| Crystal | Symmetry | System | measured | Functional | Remark | Result |
|---|---|---|---|---|---|---|
| GaAl2Fe6B6 | C2/m | - | - | DFT-PBEsol | - | calculated band-gap energy 0.0 eV |
| TaAlCoCu3 | R3m | - | - | EAM (force field) | - | bulk modulus 131 GPa |
| beta-BeO | - | Ge at the Be position (Ge_Be), 1 in 16 | - | DFT-PBEsol | - | median of the energy distribution of optical transitions 11.78 eV |
| Sn4Mn6LaGe2 | P6/mmm | (10-11) surface plane, 4.1 Å film | - | DFT-r2SCAN | doubtful | γ_surf 1.0 J/m2 |
| AlMn | P4/mmm | (101) surface plane, 10.7 Å film | - | DFT-HSE06 | doubtful | E_vac − EF 4.6 eV |
| Ba6ScPbO2 | Fm-3m | - | - | vdW-DF | - | bulk modulus 32 GPa |
| Ca3STe2 | P-3m1 | (11-20) surface plane, 4.3 Å film | - | DFT-HSE06 | - | average nearest-neighbor distance ⟨dNN⟩ 2.835 Å; film thickness measured between the outermost atomic centers 2.792 Å; minimum nearest-neighbour distance 2.653 Å |
| Co3Cu2NiAl6 | Pm | - | - | MACE-MPA-0 (machine-learned potential) | - | formation energy per atom -0.5 eV atom⁻¹ |
| ZrTe3 | P2_1/m | 2D sheet, 2 layers | bulk ZrTe3 (monoclinic, P21/m): band gap = 0 eV (a metal, no gap) | r²SCAN+SOC | - | calculated band-gap energy 0.0 eV |
| Ca2Ni4PAs3 | P-4m2 | S substituting for P, 1 in 4 | - | DFT-r2SCAN | - | DOS within ~0.4 eV of EF 0.559 states/eV per atom |
| Ag3Te2 | P-42_1m | - | - | MS-B86bl | - | DOS within ~0.2 eV of EF 0.766 states/eV per atom |
| LaTeCl | P4/nmm | - | - | DFT-HSE06 | - | calculated band-gap energy 1.1 eV |
| Ag5PO4Te | P4/nmm | Si substituting for P, 1 in 4 | - | DFT-r2SCAN | - | a-axis length 6.965 Å; c lattice constant 7.388 Å; doped-site bond distance d_avg, averaged over the 4 nearest neighbours 1.642 Å; relative change in mean atomic volume -0.579 % |
| Zr3PbBa2O9 | C2 | - | - | SevenNet-l3i5 (machine-learned potential) | - | formation energy per atom -3.0 eV atom⁻¹ |
| TiMo2AlC2 | P63/mmc | Re substituting for Mo, 1 in 16 | - | DFT-HSE06 | - | DOS within ~0.4 eV of EF 0.341 states/eV per atom |
| Pt5Se7Te3 | Cm | - | - | r²SCAN+D3(BJ) | - | a-axis length 12.24 Å; b-axis lattice constant 3.836 Å; c lattice constant 14.25 Å; density 9.683 g/cm3; average nearest-neighbor distance ⟨dNN⟩ 2.555 Å; cell angle beta (conventional cell) 101.6 ° |
| InLu3S2O4 | P1 | - | - | MACE-MPA-0 (machine-learned potential) | - | formation energy per atom -2.6 eV atom⁻¹ |
| Mo3Nb2Ta | Amm2 | (010) surface plane, 9.6 Å film | - | HSEsol | - | E_vac − EF 3.7 eV |
| In3RhMg12 | P4/mmm | Tl at the In position (Tl_In) (site 2 of 2), 1 in 6 | - | DFT (LDA) | - | DOS within ~0.4 eV of EF 0.440 states/eV per atom |
| SrCrO4 | I41/a | Mo substituting for Cr, 1 in 4 | undoped SrCrO4 (P21/c): band gap = 2.44 eV (powder, UV-visible diffuse reflectance) | DD-RSH-CAM | - | calculated width of the largest electronic gap close to EF 6.076 eV; calculated energy of the lowest unoccupied state relative to the highest occupied state 6.076 eV |
| MoTaSi2C4 | P3m1 | - | - | PET-OMat-S (machine-learned potential) | - | elastic tensor component C44 47.27 GPa; VRH Poisson's ratio 0.321; longitudinal wave speed cL in a polycrystal 6.848 km/s; transverse wave speed cT in a polycrystalline solid 3.518 km/s; Debye temperature from elastic constants 512.4 K |
| Rh4Ir | R-3m | Ag at the Rh position (Ag_Rh) (next to 3 Ir and 9 Rh), 1 in 28 | - | PET-OMat-S (machine-learned potential) | - | substitutional energy 1.2 eV |
| KTlLiRhF6 | F-43m | - | - | vdW-DF-C09 | - | VRH shear modulus G 27.00 GPa; aggregate Young's modulus Y (VRH) 69.74 GPa; highest zone-center phonon frequency of the computed cell 526.4 1/cm; VRH Poisson's ratio 0.292; longitudinal wave speed cL in a polycrystal 3.982 km/s; transverse wave speed cT in a polycrystalline solid 2.160 km/s |
| Au4ZrSc5 | P4/mmm | (110) surface plane, 7.0 Å film | - | PET-OMat-S (machine-learned potential) | - | γ_surf 1.1 J/m2 |